Calculations on the (110) surface of MgO in Fm-3m (17.9 Å film) with revPBE yield a calculated min. direct gap of 2.268 eV. In experiments on bulk MgO (Fm-3m), the band gap is 7.8 eV. With WC, we obtain for the (11-20) surface of AgCu in R-3m (9.6 Å film) a vacuum work function of 4.11 eV. Calculations on a P substitutional on N (P_{N}) in Li2CN2 in No. 139 (1 in 18) with DFT-PBE yield an a of 3.770 Å, a unit-cell parameter c of 8.797 Å, a mean nearest-neighbor distance dNN of the dopant site of 1.646 Å and a volume change per atom of 4.568 %. With DFT-PBE, we obtain for InAl3Mg10 in No. 8 a crystallographic density Dx of 2.371 g cm⁻³, an average nearest-neighbor distance ⟨dNN⟩ of 2.900 Å, an a of 15.53 Å, a lattice constant b of 6.110 Å, a unit-cell parameter c of 7.268 Å and a cell angle beta (conventional cell) of 117.0 deg. Calculations on a Sn substitutional on Al (Sn_{Al}) (site 2 of 3) in Al3GaO6 in No. 146 (16.7% Sn) with SCAN (remark: doubtful) yield a net spin magnetisation per cell of 0.952 Bohr magnetons. With DFT-PBE, we obtain for a (11-20) slab of PbSb2O6-type CaSb2O6 in No. 162 (10.6 Å film) a calculated Eg of 1.81 eV. As measured, bulk CaSb2O6 (layered structure, P-31m) has a band gap of 3.6 eV. With DFT-HSE06, we obtain for a (110) slab of rocksalt CaTe in No. 225 (6.7 Å film) a calculated Eg of 1.67 eV. As measured, bulk CaTe (Fm-3m) has an optical gap of 4.1 eV. Calculations on Rh4SrBaGe4 in No. 12 with DFT-r2SCAN (remark: doubtful: it includes the strain energy of another functional's geometry) yield a formation energy of -0.82 eV atom⁻¹. With optB88-vdW, we obtain for a free-standing 2D crystal of In2SeS in No. 156 (1 layer) (remark: doubtful) an E_vac − E_CBM of 4.77 eV. With DFT (LDA), we obtain for a (100) slab of beta-Sn in No. 141 (8.9 Å film) a DOS within ~0.2 eV of EF of 0.588 states/eV per atom. With DFT-PBEsol, we obtain for alpha-WSi2 an atomic volume of 13.4 Å3/atom. Measurements on it find a volume of 13.48 Å³/atom (diffraction). With DFT-PBEsol, we obtain for the (010) surface of ThWB4 in Cmmm (9.6 Å film) a surface energy σ of 2.56 J/m^2. Calculations on MoSeTe in P21/m with DFT (LDA) (remark: doubtful: it includes the strain energy of another functional's geometry) yield a formation energy of -0.44 eV atom⁻¹. Calculations on a neutral Al-on-As antisite (Al_{As}) in Al4P3As in No. 38 (under -1% of biaxial strain in the (001) plane, 32-atom cell) with BLYP (remark: doubtful) yield a net spin magnetisation per cell of 0.462 Bohr magnetons and a max. atomic spin moment ms of 0.141 Bohr magnetons. With DFT-PBE, we obtain for a (11-20) slab of MoWTa in No. 156 (9.1 Å film) a surface energy σ of 2.88 J/m^2. Calculations on a (110) slab of B1 AlN (22.9 Å film) with DFT-r2SCAN (remark: doubtful: it includes the strain energy of another functional's geometry) yield a surface energy σ of 3.54 J/m^2. Calculations on Ba3NBi in No. 194 with PET-MAD-S 1.6 (machine-learned potential) yield an atomic volume of 34.4 Å3/atom. Calculations on a (11-20) slab of ZnLiSb in No. 186 (6.5 Å film) with DFT (LDA) yield a calculated Eg of 0.27 eV. With DFT-PBE, we obtain for the (010) surface of HfTiN2 in C2/m (4.6 Å film) a DOS within ~0.2 eV of EF of 0.640 states/eV per atom. With DFT-PBE, we obtain for a Hg substitutional on Ga (Hg_{Ga}) in A15 GaV3 (12.5% Hg) (remark: doubtful) a net spin magnetisation per cell of 0.006 Bohr magnetons. Calculations on a neutral Hf vacancy (V_{Hf}) (site 2 of 2) in Ta3ZrHf2N6 in No. 156 (48-atom cell, from the pure elements) with PET-MAD-S 1.6 (machine-learned potential) yield a defect formation energy of 1.95 eV. With DFT-PBEsol, we obtain for Ga5P2As2Sb in No. 8 a formation energy of -0.29 eV atom⁻¹. With DFT-PBEsol, we obtain for Ta3C2N in No. 155 a DOS within ~0.4 eV of EF of 0.607 states/eV per atom, a Hill-averaged shear modulus GH of 194.2 GPa, a modulus of elasticity (Hill average) of 486.2 GPa, a Γ-point frequency of the computational cell's topmost phonon branch of 606.4 cm^-1, an alloy formation enthalpy from the P-6m2 parent compounds TaN and TaC of -24.20 meV/atom and a ν (Hill average) of 0.252. With DFT-PBEsol, we obtain for a slab cut parallel to the (10-10) plane of ZrGe (about 10 Å thick, with Al for the outermost Ge) (remark: doubtful) a DOS within ~0.2 eV of EF of 0.760 states/eV per atom. With DFT-PBEsol, we obtain for a free-standing 2D crystal of HgSbSe2S a hole effective mass (harmonic mean over directions) of 0.258 m₀ and an enthalpy of mixing from the two-dimensional end members HgSbS3 and HgSbSe3 of the same structure type of 2.685 meV/atom. Calculations on a (001) slab of MnLaSi2 in No. 63 (4.0 Å film) with PET-OMat-S (machine-learned potential) yield a surface energy σ of 1.30 J/m^2. With DFT-PBE, we obtain for a slab cut parallel to the (010) plane of TiHfSi2 (about 10 Å thick (on the ordered crystal's own axes)) a DOS within ~0.2 eV of EF of 0.699 states/eV per atom. Calculations on a neutral native Sn interstitial (Sn_{i}) in 2H-SnS2 in No. 164 (27-atom cell) with r²SCAN+D3(BJ) yield a greatest distance moved by any host atom of 0.440 Å. Calculations on a neutral Sc vacancy in ScLiSn in F-43m (24-atom cell) with DFT-PBE yield a DOS within ~0.4 eV of EF of 0.399 states/eV per atom. Calculations on a Zr substitutional on Na (Zr_{Na}) in CuAu-type BiNa (1 in 16) with DFT (LDA) yield a DOS within ~0.4 eV of EF of 0.397 states/eV per atom. Calculations on a Mn substitutional on Cd (Mn_{Cd}) (next to 3 S and 1 Te) in Cd2STe in No. 156 (under +3% of biaxial strain in the (0001) plane (on the ordered crystal's own axes), 1 in 18) with MACE-MPA-0 (machine-learned potential) yield a substitutional energy of 0.42 eV. Calculations on Ba3CdO4 in Pm-3m with DFT-PBEsol (remark: doubtful: it includes the strain energy of another functional's geometry) yield an alloy formation enthalpy from the Fm-3m parent compounds BaO and CdO of 129.5 meV/atom.